Calculated properties

| Crystal | Symmetry | Functional | Quadrupole coupling size (V) [MHz] | Highest NQR line (V) [MHz] | expt. |
|---|---|---|---|---|---|
| monoclinic BiVO4 | C2, monoclinic | r2SCAN | 1.81 | 0.389 | BiVO4 (C2/c): quadrupole coupling 4.97 MHz (for V, for ⁵¹V, by solid-state nuclear magnetic resonance, on a polycrystal) |